Calculations on Na$_{2}$HCl (R$\bar{3}$m, no. 166) (+1% biaxial strain in the (10-10) plane) with PET-OMat-S+D3(BJ) (machine-learned potential) (remark: without LO-TO splitting) yield a highest Γ-point phonon frequency of 683 1/cm.
Calculations on Ir$_{5}$NiGe$_{3}$Si$_{3}$ (Imm2, no. 44) with SevenNet-l3i5 (machine-learned potential) (remark: without LO-TO splitting) yield a highest Γ-point phonon frequency of 394 1/cm.
With WC, we obtain for NaAgAs (P63/mmc) (remark: without LO-TO splitting) a highest Γ-point phonon frequency of 242 1/cm.
When GaAs (P63mc) is measured, the highest zone-centre phonon is 267 cm⁻¹ (nanostructure, Raman scattering at room temperature). With SevenNet-l3i5 (machine-learned potential), we obtain for wurtzite GaAs (P6$_{3}$mc, no. 186) (at 0.5 GPa) (remark: without LO-TO splitting) a highest Γ-point phonon frequency of 220 1/cm.
Experimentally, AlN (F-43m) has a highest zone-centre phonon of 646 cm⁻¹ (film, infrared spectroscopic ellipsometry). Calculations on rock-salt AlN (-2% biaxial strain in the (001) plane) with MEAM (force field) (remark: without LO-TO splitting) yield a highest Γ-point phonon frequency of 561 1/cm.
Calculations on 1T-HfSe$_{2}$ (P$\bar{3}$m1, no. 164) with PBE+D3(BJ) (remark: without LO-TO splitting) yield a highest Γ-point phonon frequency of 219 1/cm.
With PET-MAD-S 1.6 (machine-learned potential), we obtain for ordered InP$_{0.5}$Sb$_{0.5}$ (P3m1, no. 156) (remark: without LO-TO splitting) a highest Γ-point phonon frequency of 293 1/cm.
With PBE, we obtain for Sr$_{2}$AgO$_{6}$I (Fm$\bar{3}$m, no. 225) (remark: without LO-TO splitting) a highest Γ-point phonon frequency of 546 1/cm.
Calculations on FeSi-type RuSi with PBE (remark: without LO-TO splitting) yield a highest Γ-point phonon frequency of 433 1/cm.
With PBEsol, we obtain for ordered In$_{0.75}$Al$_{0.25}$P (R3m, no. 160) (-2% biaxial strain in the (0001) plane) (remark: without LO-TO splitting) a highest Γ-point phonon frequency of 436 1/cm.
Calculations on a 2D sheet of CuTe (+3% biaxial strain in its plane) with PET-OMat-S (machine-learned potential) (remark: without LO-TO splitting) yield a highest Γ-point phonon frequency of 180 1/cm.
With PET-OMAD-S+D3(BJ) (machine-learned potential), we obtain for ZrSiTe (P4/nmm, no. 129) (-3% uniaxial strain along [110]) (remark: without LO-TO splitting) a highest Γ-point phonon frequency of 338 1/cm.